Computed values

- Ga$_{3}$InP$_{3}$Sb in R3m: PET-OMat-S (machine-learned potential) energy of formation -0.24 eV per atom
- ordered Na$_{2}$Se$_{0.5}$S$_{2.5}$ in Cm: DFT-LDA mean electron mass 0.48 electron masses
- Sn4S5Se3 in R3m, neutral Se vacancy, 24-atom cell, from the pure elements: PET-OMAD-S (machine-learned potential) defect formation energy 1.44 eV
- Cd$_{2}$MgSe$_{4}$Zn in I-4: MACE-MPA-0 (machine-learned potential) bulk modulus 44 GPa
- fluorite-type Al$_{2}$Cu (111) surface, 13.2 Å thick film: r²SCAN computed band gap 0.00 eV [measured: bulk Al2Cu (Al2Cu type, I4/mcm): band gap 0 eV (a metal, no gap)]
- zinc-blende SiGe in F-43m, neutral Ge interstitial, 32-atom cell: GFN1-xTB (tight binding) computed widest gap near the Fermi level 0.421 eV, computed gap between filled and empty levels 0.000 eV [measured: Si0.5Ge0.5 (alloy, amorphous): optical gap 1.45 eV (film, hydrogenated a-Si,Ge:H, about 50 at.% Ge, glow discharge, Tauc plot)]
- CsCl-type CsH in Pm-3m: DFT-LDA computed band gap 2.25 eV [measured: CsH (Fm-3m): band gap 4.4 eV (at zero pressure)]
- Al$_{2}$Ga, (001) slab, roughly 9 Å in thickness, a {111} face of the cubic parent, outermost aluminum substituted with tin: GGA-PBE mean distance to the nearest neighbour 2.827 Å, height between the outermost atoms 10.23 Å, distance from a replaced site to the nearest atom of the rest of the film 2.850 Å
- edgarbaileyite (Hg$_{6}$O$_{7}$Si$_{2}$): PBE+D3(BJ) lattice constant a 11.93 Å, lattice constant b 7.603 Å, lattice constant c 6.123 Å, density 8.806 g/cm³, mean distance to the nearest neighbour 1.858 Å, β of the conventional cell 111.4 ° [measured: a = 11.755, b = 7.678, c = 5.991 Å (single crystal, single-crystal X-ray diffraction, on the paper's own axes), density 9.4 g/cm³ (edgarbaileyite, directly measured)]
- AuMg$_{3}$ (0001) surface in P6$_{3}$/mmc, 8.5 Å thick film: SevenNet-l3i5 (machine-learned potential) surface energy 0.61 J/m²
- CaBi2 in Cmcm, (001) surface, 6.8 Å film: revPBE+D3(BJ) density of states within about 0.2 eV of the Fermi level 0.889 states/eV per atom
- B$_{4}$FeNi$_{2}$Os in Pm: GGA-PBE volume 8.5 Å³ per atom
- scandium aluminate in Cm: SevenNet-l3i5 (machine-learned potential) energy of formation -3.15 eV per atom
- CuSe2 in Pa-3, S substituting for Se, 12.5% S: GGA-PBE density of states within about 0.4 eV of the Fermi level 0.579 states/eV per atom
- A-gadolinia (0001) surface, 17.5 Å thick film: r²SCAN+rVV10 (remark: doubtful: it includes the strain energy of another functional's geometry) surface energy 1.09 J/m²
- Cd$_{2}$HgS$_{2}$Se in P3m1: HSE computed band gap 0.97 eV